Calculated properties

At the PET-MAD-S 1.6 (machine-learned potential) level, MoRu (space group #187) shows a volume per atom of 14.6 Å³/atom.

When SiC (P63mc) is measured, the volume is 10.34 Å³/atom (diffraction). According to GFN1-xTB (tight binding), 2H-SiC (space group P63mc) has a volume per atom of 11.3 Å³/atom.